Calculated properties

DFT-r2SCAN gives Ti3Os4Si in Im-3m a shear modulus of 156 GPa and an E-modulus of 394 GPa.
DFT-HSE06 predicts that SiSe2 in I-42d has a calculated E<sub>g</sub>^dir of 3.51 eV.
DFT-r2SCAN gives the (20-21) face of tantalum tungsten carbide (TaWC<sub>2</sub>) in P6<sub>3</sub>/mmc, hexagonal a surface energy of 2.77 J/m².
DFT-r2SCAN predicts that B<sub>2</sub>TeSe in R3m, rhombohedral has an E<sub>form</sub> of 0.01 eV atom⁻¹.
DFT-r2SCAN predicts that the (201) face of titanium nitride (Ti<sub>3</sub>N<sub>4</sub>) in C2/m, monoclinic has a surface energy of 0.95 J/m².
DFT-HSE06 predicts that potassium lithium bismuth antimonide (K<sub>4</sub>Li<sub>8</sub>Bi<sub>3</sub>Sb) in Pm-3m, cubic has a calculated E<sub>g</sub>^SOC of 0.95 eV, a ρ<sub>calc</sub> of 4.10 g cm⁻³ and an energy relative to competing phases of 71 meV atom⁻¹.
DFT-HSE06 predicts that Tl<sub>2</sub>Ag<sub>5</sub>In<sub>5</sub>(SO<sub>4</sub>)<sub>12</sub> in P2/m, monoclinic has an E<sub>form</sub> of -1.33 eV atom⁻¹.
DFT-r2SCAN predicts that Cs<sub>3</sub>Cu<sub>3</sub>Sb<sub>2</sub>O<sub>8</sub> in R-3m, rhombohedral has an E<sub>form</sub> of -1.26 eV atom⁻¹.
DFT-r2SCAN predicts that praseodymium nickel antimonide (Pr<sub>4</sub>NiSb<sub>4</sub>) in P-4m2, tetragonal has a ρ<sub>calc</sub> of 6.78 g cm⁻³ and a density of states at the Fermi level of 0.163 per eV per atom.
DFT-PBEsol predicts that Ba<sub>4</sub>La<sub>2</sub>Cu<sub>5</sub>TaO<sub>14</sub> in P4/mbm, tetragonal has a bulk modulus B<sub>0</sub> of 110 GPa.
DFT-r2SCAN predicts that the (1 0 1) face of tetragonal samarium platinum germanide SmPt2Ge2 in P4/nmm has a work function of 3.45 eV.
DFT-r2SCAN predicts that Al<sub>35</sub>BN<sub>36</sub> in P3m1, trigonal has a ρ<sub>calc</sub> of 3.28 g cm⁻³ and an E<sub>coh</sub> per atom of 5.82 eV atom⁻¹.
r2SCAN+U predicts that potassium lithium manganese oxide (K<sub>2</sub>Li<sub>3</sub>MnO<sub>4</sub>) in P-1, triclinic has an atomic volume of 13.3 Å^3/atom.
DFT-r2SCAN gives Tl<sub>23</sub>Ga(P<sub>2</sub>O<sub>7</sub>)<sub>6</sub> in P31m, trigonal a magnetic moment of 0.00 μ_B/atom.
G0W0 with spin-orbit coupling gives α-NaFeO2-type KBiS<sub>2</sub> a calculated VBM–CBM gap of 1.78 eV. In experiments on it, the band gap is 1.55 eV (powder, diffuse reflectance).
r2SCAN+rVV10 gives the (100) surface of Ac2GaN3 in Cmc21 (atoms: as cut) an ionisation potential from a semi-local functional of 2.29 eV and an electron affinity at the semilocal level of 1.64 eV.